Crystal & Functional & Remark & Polycrystalline shear modulus G [GPa] & Isotropic Young's modulus [GPa] & Isotropic Poisson's ratio & Elastic stiffness constant C11 [GPa] & Elastic stiffness constant C12 [GPa] & Elastic stiffness constant C13 [GPa] & experimental value \\
\hline
rhombohedral As & LAK & it relaxed far from the starting structure & 12.1 & 30.8 & 0.270 & 104 & 19.9 & 9.8 & Young's modulus 75.8 GPa, C11 123.6 GPa (295 K, quoted from Pace et al.), C12 30.3 GPa (trigonal, single crystal, 298 K), C13 62.3 GPa (295 K, quoted from Pace et al.) \\
δ3-MoN & PBEsol & - & 232 & 575 & 0.239 & 582 & 207 & 242 & shear modulus 190 GPa (ultrasonic sound velocities) \\